1. Ta3CuO8 in P-1: DFT-r2SCAN average volume per atom 14 Å³/atom
2. irarsite (IrAsS) in P2_13, temperature: 300: r²SCAN+rVV10 phonon thermal conductivity along the c axis at 300 K from r2SCAN Boltzmann transport calculations 39.17 W/m·K
3. delta-AlLiO2: DFT-r2SCAN average volume per atom 8 Å³/atom; vs lab value: AlLiO2 (P41212): volume = 10.43 Å³/atom (345 K, diffraction)
4. W3MoReC5 in Pm: DFT-r2SCAN formation energy per atom -0.1 eV atom⁻¹
5. AuAgI2 in Ibam: HSEsol, of the electrons alone, at long wavelengths birefringence 0.307, refractive index (RI) 2.105
6. Y2NBr2 in P-3m1: r²SCAN, for the best-conducting or the mean polarisation (remark: above a zero of ε1 at 1.84 eV that is too damped to count) energy of the first plasmon for the polarisation of highest conductivity or averaged over polarisations 11.70 eV
7. TaIrO4 in P2_12_12: r²SCANh theoretical energy band gap 2.5 eV
8. ThBi6O12 in P1, (1-10) surface plane: DFT-r2SCAN surface energy γ 0.4 J m⁻²
9. ScInO in R-3m: DFT-r2SCAN theoretical energy band gap 0.0 eV
10. Co7Ge in Fm-3m: DFT-r2SCAN ρ_calc 9.02 g/cm3, decomposition energy ΔEd (compound minus competing phases) 65 meV per atom, E_coh per atom 4.58 eV atom⁻¹, Fermi-level density of states 0.67 per eV per atom
11. V2TaLuO6 in R3: r²SCAN+U bulk elastic modulus 170 GPa
12. zincblende GaSb, (311) surface plane: r²SCAN+rVV10 surface energy γ 0.8 J m⁻²